As2 O6 Sr1 in P-31m
functional: r2SCAN
K0: 126 GPa

Al1 Ir4 Zn3 in Im-3m
functional: r2SCAN
K0: 239 GPa

ZnAl2GeSb4 in P2221
functional: r²SCAN+rVV10
K0: 56 GPa

Na1 O5 P1 Ti1 in Pnma
functional: r2SCAN
K0: 105 GPa

Se1 Ti1 in P63/mmc
functional: r2SCAN
K0: 120 GPa

N8 Sc7 Zn1 in Fm-3m
functional: r2SCAN
K0: 206 GPa

Sc6In2O in Fm-3m
functional: r2SCAN
K0: 82 GPa

Cs1 K1 Sb1 in Pnma
functional: r²SCAN+rVV10
K0: 15 GPa

α-LaB3O6
functional: r2SCAN
K0: 128 GPa

AgBSe2 in Pna21
functional: r2SCAN
K0: 79 GPa

Hf1 Sn1 Ta1 W1 in Cmcm
functional: PBEsol
K0: 171 GPa

Ag5 Na1 O9 Si3 in P212121
functional: r2SCAN
K0: 50 GPa

RbTlVO3 in P21/m
functional: r²SCAN+U
K0: 31 GPa

Na2LiBe2F7 in P-421m
functional: r2SCAN
K0: 43 GPa

As1 Bi1 Cs2 O6 Sr2 in P21
functional: r2SCAN
K0: 32 GPa

Ru2Ir in P63/mmc
functional: PBEsol
K0: 361 GPa
observed: Ru2Ir (alloy, P63/mmc): bulk modulus 316 GPa (X-ray diffraction in a diamond anvil cell)

Ge1 Li5 P3 in Imm2
functional: r2SCAN
K0: 44 GPa

Ru1 Te4 W2 in P-1
functional: r²SCAN+rVV10
K0: 49 GPa

Sn3As2Se in Immm
functional: r2SCAN
K0: 65 GPa

B1 Ta1 in I41/amd
functional: r2SCAN
K0: 301 GPa
observed: B1 Ta1 (Cmcm): bulk modulus 302 GPa (compression measurement)

O3 Ra1 Si1 in P-1
functional: r2SCAN
K0: 69 GPa

Be1 O4 Se1 in P3121
functional: r²SCAN+rVV10
K0: 57 GPa

O5 Tl4 W1 in P1, spin polarization neglected
functional: r²SCAN+rVV10
K0: 19 GPa

ordered ScSe0.5S0.5 in P63/mmc
functional: PBEsol
K0: 102 GPa